Simulation summary

SrLaPd₂As₂ (P3̄m1) / HSE06 / calculated E_gap: 0.00 eV
MgBe₇S₅Se₃ (P3m1) / HSE06 / calculated minimum direct energy gap: 4.436 eV / hole effective mass (harmonic mean over directions): 0.551 m0
Li2InAlS4 (I-42m) / r²SCAN+D3(BJ)-ATM / electron effective mass m*: 0.30 m0
Zn₂SnPbSb₄ (I4̄), under 1.5 GPa / LDA / density of states N(E) averaged over approximately EF ± 0.2 eV: 0.071 states/eV per atom
hexagonal Pd₂Ge (P6̄2m) / HSE12s / density of states N(E) averaged over approximately EF ± 0.2 eV: 0.190 states/eV per atom
Pb2CaBiBr2Cl (P4/mmm) / LDA (remark: without LO-TO splitting) / top zone-centre optical mode: 208 1/cm
IrRhZnSn (F4̄3m) / r2SCAN / enthalpy of formation: -0.35 eV atom⁻¹
YIrCoSi2 (I-4m2) / HSE06 / c33: 295.0 GPa / c44: 122.0 GPa / ν (Hill average): 0.223 / speed of sound (longitudinal, polycrystalline): 6.224 km/s / transverse acoustic velocity vT in polycrystalline form: 3.715 km/s / Debye temperature from elastic wave velocities: 492.1 K
ZnO (P42/mnm), +0.8% uniaxial strain along [001] / rigid-ion Morse (force field) / mean atomic volume: 12.1 A^3/atom [experimental value: unstrained ZnO (P63mc): volume 11.80 Å³/atom (diffraction)]
Ba₂CdS₃ (Immm) / PBEsol / enthalpy of formation: -1.54 eV atom⁻¹
In₂O₃ (C2/m), -3% axial strain in the [100] direction / PBEsol / calculated minimum direct energy gap: 0.721 eV [experimental value: unstrained In2O3 (Ia-3): optical gap 3.7 eV (roughly, the onset of strong absorption, above a weak onset, at an unstated temperature)]
CsCl-type RuAl, -3% axial strain in the [111] direction / r2SCAN / electrical resistivity at 300 K: 6.7 μΩ cm [experimental value: unstrained RuAl (Pm-3m): resistivity 14.3 μΩ cm (polycrystal, 300 K, van der Pauw)]